Simulation summary

| compound | symmetry | case | functional | remark | result | experiment |
|---|---|---|---|---|---|---|
| La3W2N6 | I4/mmm | - | PBEsol | doubtful: the cell is unstable against strain in DFT | elastic constant C11 65.24 GPa; elastic constant C12 484.5 GPa; elastic constant C13 104.0 GPa; elastic constant C33 272.8 GPa; elastic constant C44 69.50 GPa | - |
| Hf2TaNb3W2Si4 | Pm | - | PBEsol | - | longitudinal speed of sound in a polycrystal 5.619 km/s; transverse speed of sound in a polycrystal 3.116 km/s; elastic Debye temperature 410.3 K | - |
| Au3In3BiSb2 | P3m1 | Ga substituting for Au (next to 4 In and 4 Sb), 1 in 12 | HISS | doubtful | density of states within about 0.4 eV of the Fermi level 0.323 states/eV per atom | - |
| Mo1 Pt2 | Cmcm | neutral Vac_Mo center, simulation box of 36 atoms | HSE06 | - | density of states within about 0.4 eV of the Fermi level 0.474 states/eV per atom | - |
| Ca1 Pb4 S5 | Immm | (010)-oriented surface, 8.8 Å thick layer | LDA | - | electron affinity 3.63 eV | - |
| BiAs2S4 | P1 | Ge substituting for Bi (site 1 of 2), 1 in 4 | HSE06 | - | theoretical gap between filled and empty levels 0.714 eV; net spin moment of the cell 1 μB; largest spin moment on one atom 0.193 μB | - |
| LaSF | Pnma | - | PBEsol | - | lattice constant a 6.826 Å; lattice constant b 4.176 Å; lattice constant c 9.206 Å | - |
| GaTaO4 | Pnc2 | - | HISS | - | theoretical band gap 5.96 eV | GaTaO4 (P2/c): band gap = 4.61 eV (powder, diffuse reflectance) |
| ScHfSn | - | (100) film, about 8 Å thick ({110} on the underlying tetragonal axes), with Zr for the outermost Sc | r2SCAN | - | work function 3.93 eV | - |
| Ru1 Sn3 Sr1 | I4mm | (100)-oriented surface, 7.2 Å thick layer | r2SCAN | - | surface energy 0.80 J/m2 | - |
| Al4 Cu1 Ir3 | P4/mmm | neutral Vac_Ir center (site 1 of 2), simulation box of 32 atoms | r2SCAN | - | mean outward shift of the defect site's first shell of neighbours -0.084 Å; largest shift of a host atom 0.084 Å | - |
| Sn2Si3GeSe12 | P1 | - | r2SCAN | - | mean electron mass 0.45 m_e | - |
| Ba1 Sc1 Sn1 | P4/nmm | (100)-oriented surface, 5.0 Å thick layer | r2SCAN+rVV10 | - | density of states within about 0.2 eV of the Fermi level 1.609 states/eV per atom | - |
| Ca2 La1 O6 Ta1 | C2/m | (010)-oriented surface, 11.7 Å thick layer | HISS | - | electron affinity 2.07 eV | - |
| N2S3Cl2 | - | Br substituting for S (site 3 of 3) in a sheet, 1 in 15 | r2SCAN | doubtful | ionization energy 6.06 eV | - |
| VWTaC3 | P3m1 | (11-20) surface, 9.2 Å film | rev-vdW-DF2 | doubtful: it includes the strain energy of another functional's geometry | surface energy 3.17 J/m2 | - |
| Cs2 Te3 | Cmc21 | (110)-oriented surface, 20.6 Å thick layer | PBEsol | - | electron affinity 3.42 eV | - |
| As1 Ba2 O1 P1 Zn2 | Cm | Hg_Zn center (site 2 of 2), on 1 of 8 sublattice sites | r2SCAN | - | substitution energy 1.29 eV | - |
| Cd4 S1 Se3 | Amm2 | neutral Se_S center, simulation box of 32 atoms | HSE06 | - | theoretical widest gap near the Fermi level 1.588 eV; theoretical gap between filled and empty levels 1.588 eV | - |
| Ag1 B1 S2 | I-42d | - | r2SCAN | - | energy of formation -0.34 eV/atom | - |
| CrMoAg6S8 | Amm2 | - | HSE06 | - | largest spin moment on one atom 2.159 μB | - |
| Ni3 Sc2 Si1 | P63/mmc | (10-10)-oriented surface, 12.8 Å thick layer | HSE06 | doubtful: it includes the strain energy of another functional's geometry | surface energy 1.90 J/m2 | - |
| Au2 Ge1 Sb1 | R-3m | (11-20)-oriented surface, 5.9 Å thick layer | HISS | doubtful: it includes the strain energy of another functional's geometry | surface energy 0.59 J/m2 | - |
| Au1 Pt2 | I4/mmm | (110)-oriented surface, 9.9 Å thick layer | PBEsol | - | surface energy 1.90 J/m2 | - |